[DFT (PBE)] cubic perovskite LiNbO₃: V/N = 12 Å³ per atom; vs observed: LiNbO3 (R3c): volume = 10.62 Å³/atom (diffraction)
[DFT-LDA] TiMoGe₂ [P-6m2], under biaxial strain of +0.8% in the (0001) plane: V/N = 15 Å³ per atom